First-principles data

In the lab, SrNbO3 (Pnma) at ambient pressure shows a volume of 13.07 Å³/atom (diffraction). MACE-MPA-0 (machine-learned potential) gives cubic perovskite SrNbO3 (Pm-3m) (at 10 GPa) a volume per atom of 12.9 Å³/atom. HSE06 hybrid DFT predicts that MgGaInO$_4$ (R3m) has a volume per atom of 11.6 Å³/atom. r2SCAN meta-GGA predicts that La3In4Ge2 (C2/m) (+3% biaxial strain in the (001) plane) has a volume per atom of 29.4 Å³/atom. r2SCAN meta-GGA predicts that Sn$_6$Ag$_5$Au (P-3m1) has a volume per atom of 23.1 Å³/atom. rigid-ion Morse (force field) predicts that SnAl$_2$SrO$_6$ (P4/mmm) has a volume per atom of 10.4 Å³/atom. r2SCAN+D3(BJ) gives Ga$_3$B$_5$N$_5$P$_3$ (P3m1) a volume per atom of 10.9 Å³/atom. When Sn (I4/mmm) is measured, the volume is 29.51 Å³/atom (diffraction). r2SCAN meta-GGA predicts that bct Sn (I4/mmm) has a volume per atom of 27.1 Å³/atom. DFT-LDA gives BiIn$_2$Se (R-3m) a volume per atom of 26.1 Å³/atom. r2SCAN+rVV10 gives GaNb$_4$C$_2$ (R-3m) a volume per atom of 14.3 Å³/atom. As measured, unstrained SnHgAg2Se4 (Pmn21) has a volume of 27.13 Å³/atom (diffraction). MACE-MPA-0 (machine-learned potential) predicts that wurtzite-stannite SnHgAg$_2$Se$_4$ (+2% strain applied along the [001] axis) has a volume per atom of 29.5 Å³/atom. MACE-MPA-0 (machine-learned potential) gives MoInF6 (Fm-3m) a volume per atom of 18.3 Å³/atom. When MgCaC2O6 (R-3) is measured, the volume is 10.71 Å³/atom (diffraction). PET-OMAD-S (machine-learned potential) predicts that dolomite MgCaC$_2$O$_6$ (R-3) has a volume per atom of 10.6 Å³/atom.